Formula, Symmetry, Case, expt., Method, Remark, Result
AlGaB4, Fmm2, -, -, TM, -, DOS within ~0.4 eV of E_F 0.140 states/eV per atom
AuCu2In2, I4mm, -, -, HSE06, -, calculated energy band gap 0.0 eV
MnAu5Ag2, I4/mmm, -, -, PBEsol, -, compression modulus 152 GPa
Ti2NiF9, P-3m1, -, -, HSE06, -, DOS within ~0.4 eV of E_F 0.135 states/eV per atom; spin polarisation of the electronic states near the Fermi level 100 %; maximum site-projected spin moment 1.819 μB
VNi2Ga, P4/mmm, -, -, PBEsol, -, compression modulus 199 GPa
Pt3AuSi6, R-3m, -, -, MACE-MPA-0 (machine-learned potential), -, elastic stiffness c44 16.88 GPa; Hill-averaged Poisson ratio 0.419; longitudinal sound velocity v_l (polycrystalline) 4.071 km s⁻¹; transverse acoustic velocity v_T in polycrystalline form 1.522 km s⁻¹; Debye temperature derived from elastic moduli 201.6 K
Ag12Sn3Au, Fmm2, -, -, HSE06, -, E_form 0.0 eV/atom
Ti5Ni3, Im-3m, -, -, mBEEF, -, atomic volume 14 Å^3/atom
ScHfCoZn, P4mm, -, -, r2SCAN, -, mass density 8.493 g/cc; mean nearest-neighbor separation 2.762 Å; a 3.223 Å; cell length c 6.544 Å; average distance from the Hf site to its 13 nearest neighbors 2.933 Å
K2H2Te, C2/c, -, -, HSE06, -, Debye temperature derived from elastic moduli 154.8 K
wurtzite ZnTe, P63mc, -0.8% biaxial strain in the (10-10) plane, unstrained ZnTe (P63mc): volume = 27.59 Å³/atom (diffraction), r2SCAN, -, atomic volume 28 Å^3/atom
PbCO3, Pmmn, -, -, r²SCAN+rVV10, doubtful, effective mass of electrons 2.71 mₑ
MnCoPd2Ge8, I4mm, -, -, PBEsol+DMFT, not the ground state, highest long-lived on-site d-electron moment in the paramagnetic (PM) phase 2.552 μB; highest instantaneous on-site magnetic moment of the d electrons 2.966 μB
C4H4FN3O, P21/c, at 6 GPa, -, DD-r²SCANH, -, calculated energy band gap 5.7 eV
C12H12N2Te2, P-1, -, -, HSE06+D3, -, maximum first-shell Te–neighbour separation r_max 2.117 Å
Hg2TlAlCl4, Cm, -, -, AM05, doubtful: it relaxed to a cell whose proportions differ from the given one's by over 8%, E_form -1.1 eV/atom